Sn5Si3 (No. 215) by DFT-PBEsol -> cell volume per atom 29 Å^3/atom
Zn3SnTe4 (No. 123), pressurized to 2 GPa by DFT-PBE -> cell volume per atom 25 Å^3/atom
VTi4CN4 (No. 160), +0.5% [0001] uniaxial strain by MACE-MPA-0 (machine-learned potential) -> cell volume per atom 9 Å^3/atom
antifluorite dimagnesium stannide (No. 225) by SCAN -> cell volume per atom 26 Å^3/atom [lab value: volume = 25.80 Å³/atom (diffraction)]
In2PSb (P-4m2), P-4m2 order with 67% unlike pairs by DFT-PBE -> cell volume per atom 31 Å^3/atom
Ni5Co5HfCa (No. 35), -3.6% [010] uniaxial strain by DFT (LDA) -> cell volume per atom 12 Å^3/atom
Sn2SSe (No. 26) by DFT (LDA) -> cell volume per atom 24 Å^3/atom
NbTe4 (niobium tetratelluride) (No. 124) by DFT-PBE -> cell volume per atom 30 Å^3/atom [lab value: volume = 28.88 Å³/atom (diffraction)]
GeSi7 (No. 160) by PET-OMat-S (machine-learned potential) -> cell volume per atom 21 Å^3/atom
Sn2LaKO6 (No. 123), pressurized to 10 GPa by CHGNet 0.3.0 (machine-learned potential) -> cell volume per atom 13 Å^3/atom
galena (PbS) (Fm-3m), started as rocksalt by DFT-PBE -> cell volume per atom 27 Å^3/atom [lab value: volume = 25.91 Å³/atom (150 K, diffraction)]
cubic rhenium(VI) oxide, pressurized to 5 GPa by AM05 -> cell volume per atom 13 Å^3/atom [lab value: ReO3 (Pm-3m) at ambient pressure: volume = 13.02 Å³/atom (diffraction)]